| formula | space group | case | experiment | functional | result |
|---|---|---|---|---|---|
| PbCaFeTaO6 | F-43m | - | - | LAK | net magnetic moment μ 0.21 μB/atom |
| GaAlO3 | R-3 | +0.75% biaxial strain in the (0001) plane | - | GGA-PBE | lattice strain perpendicular to the (0001) planes -0.433 % |
| RuCu<sub>2</sub>Al<sub>6</sub> | I4/mmm | under 1.5 GPa pressure | - | r²SCAN | relative volume change -1.325 % |
| BaCaRuO<sub>4</sub> | I4mm | - | - | GGA-PBEsol | enthalpy of formation -2.13 eV per atom |
| Co2FeAl | Fm-3m | +1.5% uniaxial strain along [001] | - | CHGNet 0.3.0 (machine-learned potential) | E<sub>strain</sub> 0.349 meV per atom; axial stress under uniaxial loading (tensile positive) 0.578 GPa |
| Hf3Fe6Sn2C | P-3m1 | - | - | GGA-PBEsol | enthalpy of formation 0.11 eV per atom |
| Na<sub>2</sub>LiSc<sub>3</sub>S<sub>6</sub> | P2/m | - | - | PET-MAD-S 1.6 (machine-learned potential) | enthalpy of formation -1.88 eV per atom |
| wurtzite GaP | P63mc | +2.4% uniaxial strain along [11-20] | GaP (P63mc): band gap 2.19 eV (nanostructure, film, 10 K, photoluminescence excitation) | vdW-DF-C09 | calculated bandgap 1.03 eV |